Formula & Space group & Case & Functional & Remark & Result & experiment \\
\hline
PtNbSi & P63mc & - & PET-OMat-S (machine-learned potential) & - & bulk modulus B 184 GPa & - \\
SrYGa4 & F-43m & - & r2SCAN+D3(BJ) & - & E_form -0.5 eV atom⁻¹ & - \\
Zn4SSe2Te & Amm2 & - & M05-2X & - & calculated band gap 4.2 eV & - \\
Fe2SrO6 & P-31m & - & PBEsol0 & not the ground state & net magnetization 0.7 μB/atom & - \\
Ba3MgAg2 & P4/mmm & - & DFT-PBEsol & - & ρλ perpendicular to the c-axis 17.87 10⁻¹⁶ Ω m²; ρ_0λ along c 16.87 10⁻¹⁶ Ω m²; ν (Hill average) 0.264; longitudinal wave speed c_L in a polycrystal 2.803 km/s; S-wave velocity of the polycrystalline material 1.587 km/s; θ_D from elastic constants 161.8 K & - \\
HfTiC2 & R-3m & - & r2SCAN-L & - & DOS within ~0.2 eV of E_F 0.137 states/eV per atom; Drude ħω_p (rms average over x, y and z) 3.630 eV; intraband plasma frequency ω_p (E ∥ ab) 3.588 eV; c-axis unscreened plasma energy 3.711 eV; mean ρ_0 × λ over crystal directions 25.34 10⁻¹⁶ Ω m²; ρλ perpendicular to the c-axis 26.12 10⁻¹⁶ Ω m² & - \\
Nb2YK2CsO8 & P-3m1 & - & SevenNet-l3i5 (machine-learned potential) & - & mean atomic volume 19 Å^3/atom & - \\
HfAl2Mn3 & P4/mmm & - & DFT-HSE06 & - & net magnetization 1.8 μB/atom & - \\
Zn2Pb2STe3 & Pm & - & PET-OMat-S (machine-learned potential) & - & min. optical phonon freq. at Γ (imag. as negative) 28.57 1/cm & - \\
Ruddlesden-Popper SnBa2O4 & - & - & PET-MAD-S 1.6 (machine-learned potential) & - & mean atomic volume 16 Å^3/atom & volume = 16.17 Å³/atom (diffraction) \\
HfTi3N2 & Imma & - & DFT-HSE06 & without LO-TO splitting & top zone-centre optical mode 652 1/cm & - \\
Hg2Cu4SiGeS8 & Pm & +1% uniaxial strain parallel to [100] & DFT-r2SCAN & - & E_strained − E_unstrained 0.731 meV per atom; axial stress under uniaxial loading (tensile positive) 1.202 GPa & - \\
Hg3Mg3Se2S4 & Cm & - & PET-MAD-S 1.6 (machine-learned potential) & - & bulk modulus B 52 GPa & - \\
Na2CdSnCl6 & R3 & - & optB88-vdW & doubtful: it includes the strain energy of another functional's geometry & E_form -1.6 eV atom⁻¹ & - \\
chalcopyrite InCuSe2 & I-42d & - & DFT-r2SCAN & - & a 5.803 angstrom; c-axis length 11.67 angstrom; crystal density 5.683 g cm⁻³; average nearest-neighbour interatomic distance 2.472 angstrom & a = 5.781, c = 11.642 Å, density = 5.77 g/cm³ (chalcopyrite) \\
AuNbBaAs2 & I-4m2 & - & rSCAN & - & DOS within ~0.2 eV of E_F 0.839 states/eV per atom & - \\